Computed values

* rhombohedral SrGeCl (R-3m): HSE06 formation energy -1.53 eV per atom
* tetragonal ordered Ga0.6In0.4Bi (I-4m2), +1.6% biaxial strain parallel to (100): PBEsol (remark: without LO-TO splitting) highest zone-center phonon 176 cm⁻¹
* L12 MnNi3, +0.8% biaxial strain parallel to (001): HSE12s (remark: doubtful: the cell isn't fully relaxed) density of states within about 0.2 eV of the Fermi level 0.363 states/eV per atom, spin polarisation near the Fermi level -55.45 %, largest spin moment on one atom 4.193 μB, energy relative to the unstrained cell -8.126 meV/atom, mean in-plane stress, positive in tension 4.815 GPa; vs measured: unstrained MnNi3 (Pm-3m): ordered moment 3.18 μB (powder, for Mn, ordered, W = 0.905, neutron diffraction)
* cubic Sc3Al (Pm-3m): SevenNet-0 (machine-learned potential) formation energy -0.28 eV per atom
* tetragonal W8Hg (I4/mmm): HSE12s density of states within about 0.2 eV of the Fermi level 0.566 states/eV per atom
* Sr3Sc2Cu2O5Se2 (I4/mmm): TASK calculated band gap 2.77 eV; vs measured: band gap 2.9 eV
* tetragonal ScZrV2As2 (I4mm): PET-OMAD-S (machine-learned potential) lowest optical phonon at the zone centre (negative if imaginary) 132.5 cm⁻¹
* tetragonal TaNb2Mo5 (I4/mmm): PET-OMat-S (machine-learned potential) elastic constant C44 61.30 GPa, Poisson's ratio (Hill average) 0.345, longitudinal speed of sound in a polycrystal 5.559 km/s, transverse speed of sound in a polycrystal 2.701 km/s, elastic Debye temperature 354.1 K
* tetragonal CaHfNbIr2 (I-4m2), keeping the CaTiNbIr2 lattice: LDA (VWN) density of states within about 0.2 eV of the Fermi level 0.536 states/eV per atom
* rhombohedral FeSnF6 (R-3): r²SCAN+SOC calculated band gap 0.00 eV
* monoclinic PdTe5 (P2/m): r2SCAN (remark: without LO-TO splitting) highest zone-center phonon 176 cm⁻¹
* Y2SbSe (R-3m): PBEsol volume 25.8 Å³ per atom
* tetragonal BaSrZr2O6 (I-42m): rigid-ion Morse (force field) shear modulus (Hill average) 97.79 GPa, Young's modulus (Hill average) 243.2 GPa, highest zone-centre vibration of the computed cell 943.1 cm⁻¹, Poisson's ratio (Hill average) 0.244, longitudinal speed of sound in a polycrystal 7.081 km/s, transverse speed of sound in a polycrystal 4.121 km/s
* Na2InScSeS3 (Pm): HSE06 calculated smallest direct gap 2.296 eV
* trigonal ordered Sn0.5Ge0.5 (P3m1), under 4.5 GPa: PBEsol volume 26.7 Å³ per atom
* K2PtC2 (P-3m1): r2SCAN formation energy -0.23 eV per atom
* monoclinic magnesium metavanadate (MgV2O6) (C2/m): r2SCAN volume 13.0 Å³ per atom; vs measured: volume 11.28 Å³/atom (diffraction)
* zinc oxide (ZnO), -1% uniaxial strain parallel to [11-20]: HISS calculated band gap 3.46 eV; vs measured: unstrained ZnO (P63mc): band gap 3.44 eV
* Sn4ZnSe5 (I4): PBEsol formation energy -0.42 eV per atom
* orthorhombic SrO3 (Aea2): r2SCAN lattice constant a 5.868 Å, lattice constant b 6.528 Å, lattice constant c 5.951 Å, density 3.951 g/cm³, mean distance to the nearest neighbour 1.716 Å, shortest distance from Sr to its first shell of neighbours 2.515 Å
* TlCdBiCl6 (P312): HSE06 calculated smallest direct gap 4.554 eV
* monoclinic KSeBiS (Cm): HSE06 electron effective mass 0.42 electron masses
* tetragonal BaCo2B2 (I4/mmm): MACE-MPA-0 (machine-learned potential) (remark: without LO-TO splitting) highest zone-center phonon 555 cm⁻¹
* Hg2Zn3S4Se (R3m): r2SCAN hole mass (harmonic mean over directions) 0.335 m_e